Simulation summary

At the PET-OMat-S (machine-learned potential) level, MnFe6Pd (#25) shows a bulk elastic modulus of 93 GPa. At the r2SCAN level, Ti3NbC2N2 (R-3m) (at 12 GPa) shows an electronic DOS in a window of about ±0.2 eV centered on the Fermi energy of 0.347 states/eV per atom. According to r2SCAN, Pt2Ni3Al5 (#12) (-1.5% isotropic strain within the (001) plane) has a perpendicular strain ε⊥ along the (001) normal of 1.220 %. According to r2SCAN, HfZr2Ag (#123) (-1% isotropic strain within the (110) plane) has an electronic DOS in a window of about ±0.2 eV centered on the Fermi energy of 0.784 states/eV per atom, a ⟨vF⟩ of 2.920 10⁵ m/s, a strain energy of 1.876 meV atom⁻¹ and an avg. in-plane stress (+ = tension) of -1.450 GPa. At the LDA level, FePt2Ge (#225) shows an enthalpy of formation of -0.06 eV atom⁻¹. According to rVV10, CO2 (R-3m) (at 1 GPa) has an average volume per atom of 12.8 Å^3/atom. Experiment gives CO2 (Pa-3) at ambient pressure a volume of 14.82 Å³/atom (150 K, diffraction). According to r2SCAN, RbSmO2 (#166) (uniaxial strain ε = +0.75% along [0001]) has a total magnetic moment per atom of 1.25 μB/atom. At the PET-OMAD-S+D3(BJ) (machine-learned potential) level, alpha-CF4 (at 0.5 GPa) shows an average volume per atom of 13.1 Å^3/atom. In experiments on CF4 (C2/c) at ambient pressure, the volume is 13.32 Å³/atom (diffraction). According to PET-OMAD-S (machine-learned potential), Ge13C (#44) has a bulk elastic modulus of 71 GPa. According to PBEsol, an ultrathin sheet of ZrSnSe4 has a calculated band gap of 0.00 eV. According to MACE-MPA-0 (machine-learned potential), CaAl2Bi2 (#194) has an average volume per atom of 30.8 Å^3/atom. At the LDA level, CsCl-type SrTe (Pm-3m) (at 2 GPa) shows a threshold energy for strong absorption (10 per micrometer) of 1.511 eV, an optical reflectivity at a wavelength of 589 nm of 30.24 %, a 589 nm refractive index of 3.226, an optical constant k at λ = 589 nm of 0.799, a 193 nm refractive index of 1.567 and an optical constant k at λ = 193 nm of 2.343. When SrTe (Fm-3m) at ambient pressure is measured, the refractive index is 2.408 (at 589 nm). According to HSE06, SrNi2P2 (I4/mmm) (+1.2% biaxial strain in the (110) plane) has an electronic DOS in a window of about ±0.2 eV centered on the Fermi energy of 0.432 states/eV per atom, a strain energy of 1.533 meV atom⁻¹ and an avg. in-plane stress (+ = tension) of 1.173 GPa. According to r2SCAN, Co5PbGe (#123) (remark: doubtful: the cell isn't fully relaxed) has a lowest zone-center optical phonon frequency (negative if imaginary) of -91.03 1/cm. According to WC, NaLi2AcP2 (#164) has an average electron effective mass of 0.41 m_e. At the r2SCAN+rVV10 level, TaNbW2Se6Te2 (#156) shows a mass density of 8.388 g/cm³, a mean nearest-neighbor separation of 2.604 Å, a cell length a of 3.469 Å, a length of lattice vector c of 52.05 Å and an avg. NN distance at the W site (6 neighbors) of 2.562 Å. At the rVV10 level, C2H7N3O2 (#2) (remark: doubtful) shows a mh* (harmonic average over directions) of 3.944 m_e. According to r2SCAN, Fe2CoPd (#65) (+1% isotropic strain within the (001) plane) has an electronic DOS in a window of about ±0.2 eV centered on the Fermi energy of 0.530 states/eV per atom, a spin polarization P close to the Fermi level of -52.37 % and a maximum local spin moment of 3.067 μ_B. According to BEEF-vdW, LaY3Ag2 (#123) (uniaxial strain ε = +2.4% along [110]) has a calculated band gap of 0.00 eV. At the r2SCAN level, BaSrGa2 (#10) (P-1 atomic arrangement with 56% mixed pairs) (remark: doubtful: the cells may differ in a second way, such as a distortion that only some of them made, so their differences needn't come from the stated change) shows a mass density of 4.103 g/cm³. At the Stillinger-Weber (force field) level, Cd3Zn5S6Te2 (#156) (-1.6% isotropic strain within the (0001) plane) shows an average volume per atom of 23.4 Å^3/atom. According to SevenNet-l3i5 (machine-learned potential), LaYAg3Zn (#8) (+2% isotropic strain within the (100) plane) has a strain energy of 3.317 meV atom⁻¹ and an avg. in-plane stress (+ = tension) of 1.122 GPa. According to PBEsol, Ce2IrGe (#11) has an average volume per atom of 22.6 Å^3/atom. At the PET-MAD-S 1.6 (machine-learned potential) level, CaHgGe (#186) shows an enthalpy of formation of -0.52 eV atom⁻¹.